Simulation summary

zinc-blende BeS in F-43m, +2% biaxial strain in the (110) plane, other dimensions held; PBEsol; E_strained − E_unstrained 8.117 meV/atom; direction-averaged in-plane stress σip (positive for tension) 4.474 GPa
Al3PdRh2Zr3 in P-62m; SevenNet-l3i5 (machine-learned potential); compression modulus 137 GPa
MgGeP2 in Pna21; PBEsol; formation energy -0.3 eV atom⁻¹
CsCl-type AlRu, -0.75% biaxial strain in the (110) plane; HSE06; minimum optical phonon frequency ω_min at the Γ point (imaginary modes negative) 314.5 cm^-1
NbBiBa2O6 in R-3; MN12-SX; calculated lowest direct bandgap 3.456 eV; vs measured: NbBiBa2O6 (double perovskite, R-3): smallest direct gap = 3.24 eV (film, UV-vis transmission and reflection)
GaCuNiSr in R3m; PBEsol; atomic volume 20 A^3/atom
Sc2Zr2FeRuCo2 in I4mm; r²SCAN+rVV10; atomic volume 16 A^3/atom
ScGaAl2N4 in Cm; DD-RSH-CAM; calculated lowest direct bandgap 4.995 eV